Computed values

titanium dioxide(B) (space group C2/m, #12) by GGA-PBEsol => cell length a 12.17 Å, b 3.733 Å, length of lattice vector c 6.535 Å, calculated density 3.737 g cm⁻³, average nearest-neighbor distance ⟨dNN⟩ 1.851 Å, conventional-cell β 107.0 degrees [lab value: a = 12.197, b = 3.754, c = 6.535 Å (on the paper's own axes), density 3.73 g/cm³ (TiO2(B), monoclinic)]
c-hafnium oxide by GGA-PBE => cell length a 5.096 Å, calculated density 10.57 g cm⁻³, average nearest-neighbor distance ⟨dNN⟩ 2.206 Å, shortest interatomic distance involving Hf 2.206 Å [lab value: a = 5.11 Å (cubic), density 10.3 g/cm³ (fluorite, high-temperature phase)]